{"formula": "Fe₂CoPt", "sg": "Immm, orthorhombic", "case": "(010) slab, 4.3 Å film", "xc": "r²SCAN", "density of states N(E) averaged over approximately E_F ± 0.2 eV [states/eV per atom]": 0.753, "spin polarisation in the vicinity of the Fermi level [%]": -67.24, "highest spin moment of any atom [μB]": 3.228}
{"formula": "GaB₂Al₃As₆", "sg": "P31m, trigonal", "xc": "WC", "harmonic average of the effective mass of holes over crystal directions [m_0]": 0.226}
{"formula": "Ca₃Ag₃AsP₂", "sg": "P6̄2m, hexagonal", "xc": "LDA", "volume [Å3/atom]": 18.9}
{"formula": "wurtzite GaSb", "sg": "P63mc", "case": "(10-10) surface, 11.2 Å film", "xc": "r²SCAN", "theoretical E_g (direct) [eV]": 0.903, "expt.": "GaSb (P63mc): band gap 0.84 eV (nanostructure, monochromated valence EELS onset)"}
{"formula": "ZrTi₂", "sg": "P6̄m2, hexagonal", "case": "(112̄0) slab, 7.0 Å film", "xc": "r²SCAN", "density of states N(E) averaged over approximately E_F ± 0.2 eV [states/eV per atom]": 1.761}
{"formula": "Fe₂PtPd", "sg": "I4/mmm, tetragonal", "case": "(100) slab, 3.8 Å film", "xc": "GGA-PBEsol", "average nearest-neighbour interatomic distance [Å]": 2.538, "film thickness t from the outermost nuclear positions [Å]": 2.298, "shortest interatomic contact [Å]": 2.514}
{"formula": "Cu2GeSe3", "sg": "Cc", "case": "(010) surface, 17.9 Å film", "xc": "r²SCAN", "ionization potential [eV]": 4.90}
{"formula": "La₄Sc₃InO₁₂", "sg": "P1̄, triclinic", "xc": "GGA-PBEsol", "remark": "doubtful", "harmonic average of the effective mass of holes over crystal directions [m_0]": 1.341}
{"formula": "BiSb3Te6", "sg": "Pm", "case": "sheet, 1 layer", "xc": "HSEsol", "theoretical E_g [eV]": 1.09, "expt.": "bulk BiSb3Te6 (alloy, R-3m): band gap 0.17 eV (FTIR absorption edge)"}
{"formula": "Hf₅ZrAl₂N₂", "sg": "Cm, monoclinic", "case": "neutral V(Hf) center (site 2 of 5), 30-atom cell", "xc": "GGA-PBEsol", "maximum atomic displacement in the host lattice [Å]": 0.163}
{"formula": "La₂Y₂Lu₂O₉", "sg": "P3m1, trigonal", "case": "neutral V(O) center (next to 1 Lu and 3 Y), 45-atom cell, from the pure elements", "xc": "GGA-PBE", "formation energy E_f [eV]": 6.38}
{"formula": "In₂PO₅", "sg": "P1̄, triclinic", "case": "As(O) center (site 1 of 5), 1 in 20", "xc": "r²SCAN", "remark": "doubtful: it includes the strain energy of another functional's geometry", "substitution energy [eV]": 6.66}
{"formula": "zinc-blende GaN", "case": "(110) slab, 9.7 Å film", "xc": "r²SCAN", "remark": "doubtful: it includes the strain energy of another functional's geometry", "surface energy σ [J m⁻²]": 1.97}
{"formula": "TiTaSi₂", "sg": "R3̄m, rhombohedral", "case": "(112̄0) slab, 7.2 Å film", "xc": "LDA", "density of states N(E) averaged over approximately E_F ± 0.2 eV [states/eV per atom]": 0.803}
{"formula": "Mo4SeTe7", "sg": "Pm", "case": "neutral Te vacancy (site 7 of 7), 24-atom cell, from the pure elements", "xc": "rev-vdW-DF2", "formation energy E_f [eV]": 2.95}
{"formula": "HfP", "sg": "Fm-3m", "case": "(001) surface, 15.7 Å film", "xc": "GGA-PBEsol", "work function Φ [eV]": 3.84}
{"formula": "Li3BS3", "sg": "Pnma", "case": "Ge substituting for B, 1 in 4", "xc": "PET-OMat-S (machine-learned potential)", "substitution energy [eV]": 1.28}
{"formula": "K2ClBr", "sg": "R-3m", "case": "(11-20) surface, 9.0 Å film", "xc": "r²SCAN", "ionization potential [eV]": 5.96}
{"formula": "C₃Si", "sg": "P4̄m2, tetragonal", "case": "neutral C(Si) center, under +1% of biaxial strain in the (001) plane, 32-atom cell, Si-rich", "xc": "WC", "remark": "doubtful: it includes the strain energy of another functional's geometry", "formation energy E_f [eV]": 0.05}
{"formula": "NiAl", "case": "(110) film, about 12 Å thick, with Fe for the outermost Al", "xc": "GGA-PBE", "net magnetization [μB/atom]": 0.60}
{"formula": "Na", "sg": "P63/mmc", "case": "(0001) surface, 6.2 Å film", "xc": "PBEsol+D3(BJ)", "surface energy σ [J m⁻²]": 0.33, "expt.": "Na (Im-3m): mean surface energy 0.234 J/m² (estimated from the liquid's surface energy at the melting point)"}
{"formula": "ordered TaAs₀.₂₅P₀.₇₅", "sg": "C2, monoclinic", "xc": "PET-OMAD-S (machine-learned potential)", "volume [Å3/atom]": 15.9}
{"formula": "A15-type V₃Ge", "case": "neutral Vac(Ge) center, 32-atom cell", "xc": "RPBE", "remark": "doubtful: the average over energy may be far from the value at the Fermi level itself, and can even change the other way", "density of states N(E) averaged over approximately E_F ± 0.4 eV [states/eV per atom]": 1.259}
{"formula": "Hf₃Ta₅C₅", "sg": "Cm, monoclinic", "xc": "MACE-MPA-0 (machine-learned potential)", "modulus of rigidity (Hill average) [GPa]": 99.39, "Young's modulus (Voigt–Reuss–Hill average) [GPa]": 260.0, "maximum zone-centre vibrational frequency of the computational cell [cm-1]": 633.7, "ΔH_mix relative to Hf₈C₅ (R3̄m) and Ta₈C₅ (R3̄m) [meV/atom]": -10.47}
{"formula": "tetragonal LaC₂", "sg": "I4/mmm, tetragonal", "case": "(001) slab, 16.3 Å film", "xc": "GGA-PBEsol", "work function Φ [eV]": 4.20}
{"formula": "Co₂NiSi₆", "sg": "P3̄m1, trigonal", "case": "Mn(Co) center, 25% Mn", "xc": "GGA-PBEsol", "remark": "doubtful", "net spin magnetic moment per cell [μB]": 1.317}
{"formula": "CuAu-ordered InGaP2", "sg": "P-4m2", "case": "neutral In vacancy, 32-atom cell, from the pure elements", "xc": "GGA-PBE", "formation energy E_f [eV]": 3.91}
{"formula": "AuCu₃Sn₄", "sg": "C2, monoclinic", "case": "neutral V(Cu) center (site 2 of 3), 32-atom cell, from the pure elements", "xc": "LDA", "formation energy E_f [eV]": 0.47}
{"formula": "ordered ZnSe₀.₅Te₀.₅", "sg": "P3m1, trigonal", "case": "I(Te) center, 1 in 9", "xc": "GGA-PBEsol", "cell length a [Å]": 4.156, "lattice constant c [Å]": 6.789, "average bond length at the dopant site (4 nearest neighbors) [Å]": 2.807, "change in average atomic volume [%]": 1.495}
{"formula": "ordered Si₀.₅Ge₀.₅", "sg": "P2₁/m, monoclinic", "case": "neutral Geᵢ center, under +2% of biaxial strain in the (001) plane ({110} on the underlying cubic axes), 64-atom cell", "xc": "GGA-PBEsol", "maximum atomic displacement in the host lattice [Å]": 0.191}
{"formula": "NbMoB₄", "sg": "P6/mmm, hexagonal", "case": "W(Nb) center, 1 in 4", "xc": "rev-vdW-DF2", "density of states N(E) averaged over approximately E_F ± 0.4 eV [states/eV per atom]": 0.413}
{"formula": "CuCo₂BiO₄", "sg": "P1̄, triclinic", "xc": "GGA-PBEsol", "remark": "doubtful", "density of states N(E) averaged over approximately E_F ± 0.4 eV [states/eV per atom]": 0.349}